rVV10 gives Pd substituting for Ga in zinc-blende GaP (F-43m) (1 in 27) (remark: doubtful) a M_tot per cell of 0.244 μB and a maximum spin magnetic moment on a single atom of 0.061 μB.
HSE06 predicts that a substitutional S impurity at the O site (S_{O}) in ilmenite-type MgGeO3 (R-3, rhombohedral) (4.17% S doping) has a unit-cell edge length a of 4.991 Å, a cell parameter along the c axis of 13.97 Å, a mean dopant–neighbour distance over the 4 closest atoms of 2.254 Å and a volume change per atom of 3.872 %.
PBEsol gives the Pd-Cu-Sn compound PdCuSn (I4/mmm, tetragonal) (remark: without LO-TO splitting) a highest phonon wavenumber at q = 0 (without LO–TO splitting) of 210 cm^-1.
PBEsol gives the Ba-Au-Ga-Al compound BaAu2GaAl (Cmme, orthorhombic) a density of electronic states g(E) within roughly 0.4 eV on either side of the Fermi level of 0.550 states/eV per atom.
HSEsol predicts that ordered Cd0.2Zn0.8S (100) (Imm2, orthorhombic) (d_slab = 5.8 Å) has a calculated minimum direct energy gap of 3.258 eV. When Cd0.2Zn0.8S (alloy, F-43m) is measured, the band gap is 3.25 eV (film, 190 nm, optical absorption).
r2SCAN gives a substitutional Mn impurity at the Ru site (Mn_{Ru}) (site 2 of 2) in magnesium ruthenium oxide Mg3RuO6 (R-3, rhombohedral) (1/4 substitution) a unit-cell edge length a of 8.537 Å, a cell parameter along the c axis of 10.04 Å, a mean dopant–neighbour distance over the 6 closest atoms of 1.894 Å and a volume change per atom of -1.163 %.
PBEsol predicts that a substitutional Rh impurity at the Mg site (Rh_{Mg}) in wurtzite MgTe (1/18 substitution) has a M_tot per cell of 3 μB and a maximum spin magnetic moment on a single atom of 1.446 μB.
LDA gives the (001) surface of BaScAuTe3 (P21/m) (9.6 Å film) a conduction band minimum below the vacuum level of 4.31 eV.
optPBE-vdW predicts that neutral Ga on the P site (Ga_{P}) (site 2 of 2) in Al6 As3 Ga1 P4 (Imm2, orthorhombic) (28-atom simulation cell, with respect to the elemental phases) (remark: doubtful: it includes the strain energy of another functional's geometry) has a defect formation energy of 3.55 eV.
PBEsol gives ordered Ba0.5Sr0.5PtGa (11-20) (P-3m1, trigonal) (d_slab = 6.5 Å) a work function φ of 3.10 eV.
r2SCAN predicts that a substitutional Mn impurity at the Ge site (Mn_{Ge}) in stannite Cu2ZnGeTe4 (1/4 substitution) has a ΔE_sub of -0.60 eV.
PBEsol predicts that a substitutional Cs impurity at the Ba site (Cs_{Ba}) in Ba-Ag-In compound BaAg3In4 (P4/mmm, tetragonal) (1/4 substitution) has a density of electronic states g(E) within roughly 0.4 eV on either side of the Fermi level of 0.428 states/eV per atom.